{"compound": "FePtRbF₅", "space_group": "#74", "method": "PBE+U", "V/N [Å^3/atom]": 17}
{"compound": "ZnSe", "space_group": "#225", "method": "TPSS", "V/N [Å^3/atom]": 19, "lab value": "ZnSe (F-43m): volume 22.76 Å³/atom (diffraction)"}
{"compound": "Bi₂Ag₃SbS₆", "space_group": "#164", "method": "GGA-PBE", "remark": "doubtful", "theoretical direct gap Eg,dir [eV]": 0.807}
{"compound": "Cu5Pt3Ni2", "space_group": "P2/m", "method": "EAM (force field)", "remark": "doubtful: it relaxed to a cell whose proportions differ from the given one's by over 8%", "G_Hill [GPa]": 52.98, "Hill-averaged Young's modulus [GPa]": 144.2, "Poisson's ratio (Voigt–Reuss–Hill average)": 0.361, "isotropic aggregate VP [km/s]": 4.144, "aggregate shear-wave velocity VS [km/s]": 1.935, "elastic-constant Debye temperature TD [K]": 283.5}
{"compound": "wurtzite CdSe", "space_group": "#186", "system": "+1.2% (0001) biaxial strain", "method": "r²SCAN", "remark": "without LO-TO splitting", "maximum zone-center phonon frequency (no LO-TO splitting) [cm⁻¹]": 183}
{"compound": "AlBaSiH", "space_group": "#156", "system": "+1% biaxial strain in (0001), no Poisson relaxation", "method": "GGA-PBE", "hole eff. mass (directional harmonic avg.) [m_0]": 0.694, "strain energy per atom [meV/atom]": 1.877, "mean in-plane normal stress in the tension-positive convention [GPa]": 1.478}
{"compound": "In2GaAs3", "space_group": "P3m1", "method": "PET-OMat-S (machine-learned potential)", "V/N [Å^3/atom]": 28}
{"compound": "CaF2-type NiSi₂", "system": "+1.2% (001) biaxial strain", "method": "GFN1-xTB (tight binding)", "V/N [Å^3/atom]": 15, "lab value": "unstrained NiSi2 (Fm-3m): volume 13.17 Å³/atom (diffraction)"}
{"compound": "Ag2GaAlS4", "space_group": "Aem2", "method": "SevenNet-l3i5+D3(BJ) (machine-learned potential)", "B0 [GPa]": 67}
{"compound": "InCuBr₄", "space_group": "#12", "method": "GLLB-SC", "electron effective mass [m_0]": 0.42}
{"compound": "wurtzstannite SnZnAg₂S₄", "method": "r²SCAN", "hole eff. mass (directional harmonic avg.) [m_0]": 0.435, "ΔE relative to I4̄ [meV/atom]": 11.05}
{"compound": "SnHfS₄", "space_group": "#74", "method": "GGA-PBEsol", "theoretical band gap [eV]": 0.3}
{"compound": "Ti₂CaBaO₆", "space_group": "#44", "method": "SevenNet-l3i5+D3(BJ) (machine-learned potential)", "remark": "without LO-TO splitting", "maximum zone-center phonon frequency (no LO-TO splitting) [cm⁻¹]": 784}
{"compound": "PdNiCo₁₀Fe₂Mn₂", "space_group": "#139", "method": "MACE-MPA-0 (machine-learned potential)", "V/N [Å^3/atom]": 12}
{"compound": "Cr₂IBr₅", "system": "isolated sheet, -1% equibiaxial in-plane strain", "method": "GGA-PBE", "theoretical band gap [eV]": 1.5}
{"compound": "PbSi₅C₆", "space_group": "#156", "method": "LAK", "electron effective mass [m_0]": 0.42}
{"compound": "Ta5NbC6", "space_group": "P-6", "method": "BLYP", "V/N [Å^3/atom]": 13}
{"compound": "Cd2Al3GaS8", "space_group": "C2", "system": "+4.5% biaxial strain in the (010) plane, other dimensions held", "method": "r²SCAN", "electron effective mass [m_0]": 0.25}
{"compound": "Sn₂TaSc", "space_group": "#31", "method": "GGA-PBEsol", "unit-cell parameter a [Å]": 4.209, "cell length b [Å]": 7.296, "cell parameter along the c axis [Å]": 5.518, "mass per unit volume [g cm⁻³]": 9.081, "average nearest-neighbor distance ⟨dNN⟩ [Å]": 2.805}
{"compound": "Zr₂GeSiO₈", "space_group": "#44", "method": "GGA-PBE", "formation enthalpy [eV per atom]": -2.6}
{"compound": "beta-PbO₂", "space_group": "#136", "system": "uniaxial strain ∥ [001]: -1%", "method": "PW91", "remark": "doubtful: the gap is so narrow that the bands may be crossed or inverted", "theoretical direct gap Eg,dir [eV]": 0.105}
{"compound": "HfZrTi2Se8", "space_group": "Pmm2", "system": "+5.4% shear strain between [100] and [010]", "method": "GFN1-xTB (tight binding)", "remark": "doubtful: it relaxed to a cell whose proportions differ from the given one's by over 8%", "theoretical band gap [eV]": 0.0}
{"compound": "TaW6", "space_group": "I4/mmm", "system": "+0.75% biaxial strain in the (001) plane", "method": "r²SCAN", "remark": "doubtful", "density of states within about 0.2 eV of the Fermi energy [states/eV per atom]": 0.327}
{"compound": "WPtPd", "space_group": "Imm2", "system": "-3.6% biaxial strain in the (001) plane", "method": "GGA-PBEsol", "V/N [Å^3/atom]": 14}
{"compound": "cubic BAs", "space_group": "#216", "system": "-1.6% (001) biaxial strain", "method": "GFN1-xTB (tight binding)", "remark": "without LO-TO splitting", "maximum zone-center phonon frequency (no LO-TO splitting) [cm⁻¹]": 724, "lab value": "unstrained BAs (zinc blende, F-43m): highest zone-centre phonon 698 cm⁻¹ (single crystal, 294 K, Raman spectroscopy)"}
{"compound": "PtSe2", "system": "sheet", "method": "r²SCAN", "average in-plane Young's modulus Y2D [N/m]": 75.60}
{"compound": "Sn2PbSi", "space_group": "P3m1", "method": "GGA-PBE", "B0 [GPa]": 38}
{"compound": "Al₂NP", "space_group": "#8", "method": "GGA-PBEsol", "theoretical direct gap Eg,dir [eV]": 0.562}
{"compound": "YNaF₄", "space_group": "#166", "method": "PET-MAD-S 1.6 (machine-learned potential)", "remark": "without LO-TO splitting", "maximum zone-center phonon frequency (no LO-TO splitting) [cm⁻¹]": 456}
{"compound": "pretulite (ScPO₄)", "system": "-1% (001) biaxial strain", "method": "GGA-PBE", "strain perpendicular to the (001) plane [%]": 0.619}
{"compound": "CuCo₂", "space_group": "#140", "method": "MACE-MPA-0 (machine-learned potential)", "V/N [Å^3/atom]": 12}
{"compound": "Ga₄Eu", "space_group": "#139", "system": "+3% (001) biaxial strain", "method": "GGA-PBE", "strain perpendicular to the (001) plane [%]": -2.528}